Computed values

tetragonal Y4Ga2O (I4/mmm, #139), (112) surface by r²SCAN -> γ_surf 1.10 J/m2
tetragonal TlInTe2 (I4/mcm, #140) by r2SCAN+rVV10 -> highest AO figure of merit for longitudinal acoustic waves 426.70 10⁻¹⁵ s³/kg, max. Brillouin FOM (n⁷p²/ρv) 4277.1 10⁻⁹ m² s/kg, pressure coefficient of the mean refractive index 88.46 10⁻³ per GPa, maximum stress-optic coefficient 87.75 per TPa
monoclinic Cu2In2Se3S (C2, #5) by r2SCAN+rVV10 -> G 24 GPa, Young's modulus E 64 GPa
pyrochlore Hg2Nb2O7 by r2SCAN, of the electrons alone, at long wavelengths -> double refraction 0.000, RI 2.626
rhombohedral Mg3Ga2S6 (R-3m, #166) by r²SCAN -> average volume per atom 19.9 Å³/atom
monoclinic Cs2SiSe2S (C2/m, #12) by HSE06 -> theoretical band gap 3.61 eV
PrPd2Sn4 (Cmcm), (310) surface by r2SCAN+rVV10 -> electron work function 4.24 eV
scheelite-type SrMoO4 by r²SCAN -> aa component of the lattice thermal conductivity tensor at 300 K (BTE with r2SCAN force constants) 3.88 W m-1 K-1, b-axis lattice thermal conductivity at 300 K from the Boltzmann transport equation with r2SCAN 3.88 W m-1 K-1, lattice thermal conductivity along [001] at 300 K obtained by solving the BTE with r2SCAN force constants 3.31 W m-1 K-1, MFP below which phonons contribute 50% of κ_lat at 300 K (r²SCAN, BTE) 16.6 nm, r2SCAN-BTE orientationally averaged lattice thermal conductivity at 300 K in the isotopically pure limit 3.74 W m-1 K-1, r2SCAN BTE 4ph share of heat-carrying phonon scattering at T = 300 K 7.8 % [measured: thermal conductivity 4.2 W/(m K) (in the basal plane, 300 K), thermal conductivity 4.2 W/(m K) (tetragonal, single crystal, along c, 300 K)]